Computed values

compound & symmetry & system & measured & method & remark & result \\
\hline
Al1 As1 Ga1 N1 & P3m1, no. 156 & (112̄0) slab, slab thickness = 7.0 Å & - & PBE & - & ionization potential 4.9 eV \\
barium iron tantalate (Ba₂FeTaO₆) & P4/mmm, no. 123 & - & - & SevenNet-0 (machine-learned potential) & not the ground state & cell volume per atom 14 Å3/atom \\
ZnN4H8Br2 & C2/m & - & - & r2SCAN & - & unit-cell parameter a 9.303 Å; unit-cell edge length b 8.252 Å; lattice constant c 4.182 Å \\
antimony triselenide (Sb₂Se₃) & Pnma, no. 62 & sheet, 3-layer stack & Sb2Se3 (Pnma): electron affinity 4.15 eV & r2SCAN+rVV10 & - & electron affinity (EA) 4.2 eV \\
C1 Hf2 N1 & C2/m, no. 12 & (100) slab, slab thickness = 4.9 Å & - & PBEsol & - & vacuum work function 3.5 eV \\
NbO & Pm-3m & (110) surface, 6.9 Å film & - & r2SCAN & - & electronic DOS in a window of about ±0.2 eV centered on the Fermi energy 0.651 states/eV per atom \\
ZrNiGe2 & Pmn21 & (100) surface, 5.9 Å film & - & RPBE & - & surface energy 1.1 J m⁻² \\
B1 C1 V2 & - & (110) film, thickness ≈ 8 Å, indexed as {100} in the underlying cubic cell, Nb substituted for the outermost V & - & LDA & - & electronic DOS in a window of about ±0.2 eV centered on the Fermi energy 0.381 states/eV per atom \\
disilicon carbide (Si₂C) & Imm2, no. 44 & - & - & PBEsol & doubtful: it includes the strain energy of another functional's geometry & enthalpy of formation 0.1 eV per atom \\
C1 Si7 & P1̄, no. 2 & N on the C site (N_{C}), substitution level 1/4 & - & optB88-vdW & doubtful: it includes the strain energy of another functional's geometry & ΔE_sub -0.9 eV \\
As1 Cs3 I9 Sb1 & P3m1, no. 156 & - & - & PET-OMat-S (machine-learned potential) & - & enthalpy of formation -1.0 eV per atom \\
ζ′-Au₅Sn & - & neutral Au vacancy (V_{Au}) (next to 9 Au and 3 Sn), supercell of 24 atoms & - & SCAN & doubtful & electronic DOS in a window of about ±0.4 eV centered on the Fermi energy 0.303 states/eV per atom \\
yttrium nickel borocarbide (YNi₂B₂C) & I4/mmm, no. 139 & (100) slab, slab thickness = 3.5 Å & - & RPBE & - & electronic DOS in a window of about ±0.2 eV centered on the Fermi energy 0.563 states/eV per atom \\
Al5 Bi1 Sb4 & I4̄m2, no. 119 & neutral native Al interstitial (Alᵢ), 50-atom simulation cell, with respect to the elemental phases & - & PET-OMat-S (machine-learned potential) & - & formation enthalpy 1.6 eV \\
Co-Fe compound CoFe & Cmmm, no. 65 & - & CoFe (Pm-3m): volume 11.66 Å³/atom (diffraction) & MEAM (force field) & - & cell volume per atom 11 Å3/atom \\
MgSnS₂ (magnesium tin sulfide) & P4/mmm, no. 123 & (110) slab, slab thickness = 11.2 Å & - & LDA & - & vacuum work function 3.9 eV \\